According to r2SCAN, MnNiSb₄ (P2/m, #10) has a Curie–Weiss temperature of -18 K. At the r2SCAN level, CCr₅Ge₃ (P6₃/mcm, #193) shows a Curie–Weiss temperature of -318 K. At the r2SCAN+U level, Ba₃EuO₉Ta₂ (P3̄m1, #164) shows a Curie–Weiss temperature of -0.65 K. According to r2SCAN, YCoZn (Pnma) has a Curie–Weiss temperature of 148 K. According to r2SCAN, Zr6FeCo (Amm2) has a Curie–Weiss temperature of 275 K. According to r2SCAN, La₂RuSn₂ (C2/m, #12) has a Curie–Weiss temperature of 119 K. According to r2SCAN, CoNiY₂ (P2₁/m, #11) has a Curie–Weiss temperature of -22 K. At the r2SCAN+U level, CeCoO3 (Cmcm) shows a Curie–Weiss temperature of 2.8 K, a highest magnon speed of 0.94 km/s and a slowest magnon speed of 0.67 km/s. At the r2SCAN level, Si₂TiZr₂ (P4/mbm, #127) shows a Curie–Weiss temperature of -191 K. At the r2SCAN level, MnAsS (Pmn21) shows a Curie–Weiss temperature of 374 K. At the r2SCAN level, IrNiO₄ (Cmmm, #65) shows a Curie–Weiss temperature of 78 K and a slowest magnon speed of 18 km/s. At the r2SCAN+U level, EuIr2P2 (P3221) shows a Curie–Weiss temperature of -4.6 K. At the r2SCAN level, 6H-perovskite Ba₃Ir₂LiO₉ shows a Curie–Weiss temperature of -117 K. At the r2SCAN level, PdRhO3 (Cmmm) shows a Curie–Weiss temperature of 154 K, a magnon bandwidth of 158 meV, a highest magnon speed of 15 km/s and a slowest magnon speed of 11 km/s. According to r2SCAN, AgAl₂PtTi₂ (P6̄m2, #187) has a Curie–Weiss temperature of 231 K. According to r2SCAN, C₂La₂Mn₂N (C2/m, #12) has a Curie–Weiss temperature of -239 K. At the r2SCAN level, Li2FeCrO4 (P-1) shows a Curie–Weiss temperature of -228 K. According to r2SCAN, Au₆Sc₅Ti (Immm, #71) has a Curie–Weiss temperature of 46 K. According to r2SCAN, PdCrO2 (R-3m) has a Curie–Weiss temperature of -184 K. Experimentally, PdCrO2 (R-3m) has a Curie-Weiss temperature of -500 K (roughly, fitted from 250 to 350 K, by magnetic susceptibility, on a powder). According to r2SCAN, Cr₅NiO₉ (P3̄, #147) has a Curie–Weiss temperature of -189 K. According to r2SCAN+U, Na2AgMnCl5 (Cmc21) has a Curie–Weiss temperature of -4.4 K. According to r2SCAN+U, hilgardite-type B₅ClEu₂O₉ has a Curie–Weiss temperature of 2.5 K. According to r2SCAN, ZnMn11O16 (C222) has a Curie–Weiss temperature of -379 K. At the r2SCAN level, Ni₃S₄Ti (P4̄3m, #215) (remark: With all its spins parallel, the crystal lies 19 meV per spin above this order in r2SCAN, which is far more than in the model. So its spins don't follow the model, and none of these values can be relied on) shows a Curie–Weiss temperature of 146 K.